Sr3AsBr3 in No. 221 by PBEsol -> average volume per atom 33.8 Å^3/atom
CaBe2N2 in I4/mcm by PET-OMAD-S (machine-learned potential) -> incompressibility 112 GPa
Y2HfInN in No. 123 by r2SCAN -> average volume per atom 20.7 Å^3/atom
NbIrCo2 in No. 123 by HSEsol -> electronic DOS in a window of about ±0.2 eV centered on the Fermi energy 0.305 states/eV per atom, Fermi velocity averaged over the Fermi surface 5.550 10⁵ m/s, Hill shear modulus 188.3 GPa, isotropic Young's modulus in the Voigt–Reuss–Hill (VRH) scheme 470.0 GPa, elastic constant C11 515.5 GPa, elastic constant C12 247.6 GPa
corundum-type manganese(III) oxide in No. 167 by BLYP -> electronic DOS in a window of about ±0.2 eV centered on the Fermi energy 0.739 states/eV per atom, spin polarisation near the Fermi level 2.05 %, max. atomic spin moment ms 3.167 μB; vs lab value: Mn2O3 (Pbca): ordered moment 3.3 μB (for Mn, 2 K, neutron powder diffraction)
Hf2TiZr6Ag3 in Cmmm, -1.5% biaxial strain in the (001) plane by PBEsol -> electronic DOS in a window of about ±0.4 eV centered on the Fermi energy 0.857 states/eV per atom, E_strained − E_unstrained 3.255 meV atom⁻¹, mean in-plane stress σ∥ (positive = tensile) -1.839 GPa
B7N4As3 in No. 119 by PET-OMat-S (machine-learned potential) -> enthalpy of formation -0.10 eV/atom
ordered In0.5Ga0.5Se0.5Te0.5 in No. 156 by vdW-DF3-opt1 -> enthalpy of formation -0.36 eV/atom
MgCN2 in R-3m by PET-OMat-S (machine-learned potential) -> total energy with respect to the P63/mmc structure 0.44 meV atom⁻¹
Ta2NbCo6Ga3 in No. 71 by r2SCAN -> average volume per atom 12.9 Å^3/atom
CsSrBiBr6 in No. 149, +0.8% biaxial strain in the (11-20) plane by PET-OMat-S+D3(BJ) (machine-learned potential) -> average volume per atom 43.1 Å^3/atom
chalcopyrite silver gallium sulfide, -1.5% uniaxial strain along [001] by PBEsol -> average volume per atom 20.9 Å^3/atom; vs lab value: unstrained AgGaS2 (I-42d): volume 21.30 Å³/atom (diffraction)
AgInTe2 in R3m by PET-OMAD-S (machine-learned potential) -> frequency of the lowest Γ-point optical mode (negative values denote imaginary frequencies) 23.20 cm⁻¹
TaPd2 in Immm, -2.25% biaxial strain in the (100) plane, other dimensions held by SevenNet-l3i5 (machine-learned potential) (remark: without LO-TO splitting) -> maximum zone-center phonon frequency (no LO-TO splitting) 226 cm⁻¹
ordered LaPtSb0.5P0.5 in No. 156 by PET-OMat-S (machine-learned potential) -> Hill shear modulus 30.49 GPa, isotropic Young's modulus in the Voigt–Reuss–Hill (VRH) scheme 82.47 GPa, elastic constant C11 159.9 GPa, elastic constant C12 96.11 GPa, elastic constant C13 69.40 GPa, elastic constant C33 96.06 GPa
CrB-type yttrium monosilicide, +0.8% uniaxial strain along [100] by r2SCAN -> frequency of the lowest Γ-point optical mode (negative values denote imaginary frequencies) 150.4 cm⁻¹
Ta3MoGa2C2 in P3m1 by PBEsol -> elastic constant C33 309.3 GPa, elastic constant C44 155.8 GPa, Poisson's ratio (Hill) 0.262, longitudinal sound speed in the polycrystalline material 5.465 km/s, transverse wave speed cT in a polycrystalline solid 3.106 km/s, elastic-constant Debye temperature TD 429.0 K
InAl4BP6 in No. 156 by LDA+SOC -> computed band-gap energy 0.31 eV
KLi2VSe4 in No. 121 by PET-MAD-S 1.6+D3(BJ) (machine-learned potential) -> elastic constant C44 10.36 GPa, largest normal-mode wavenumber at the simulation cell's Brillouin-zone center 374.9 cm⁻¹, Poisson's ratio (Hill) 0.315, longitudinal sound speed in the polycrystalline material 3.504 km/s, transverse wave speed cT in a polycrystalline solid 1.823 km/s, elastic-constant Debye temperature TD 208.2 K
HgZn2SSe2 in No. 8 by PBEsol -> enthalpy of formation -0.54 eV/atom
Ga4SiO8 in No. 12, +4.5% biaxial strain in the (001) plane by HSE06 -> computed band-gap energy 3.89 eV
ordered Zn0.5Cd0.5SnP1.5As0.5 in No. 1 by r2SCAN -> hole effective mass mh* harmonically averaged over directions 0.157 m₀
LiBiTe2 in No. 166 by PBEsol -> hole effective mass mh* harmonically averaged over directions 0.920 m₀, Hill shear modulus 20.60 GPa, isotropic Young's modulus in the Voigt–Reuss–Hill (VRH) scheme 51.45 GPa, elastic constant C11 66.59 GPa, elastic constant C12 19.75 GPa
black phosphorus (P), -0.75% uniaxial strain along [100] by SCAN+rVV10 (remark: doubtful: so small a gap may close between the k-points) -> computed band-gap energy 0.10 eV; vs lab value: unstrained P (black phosphorus, Cmce): band gap 0.3 eV (bulk)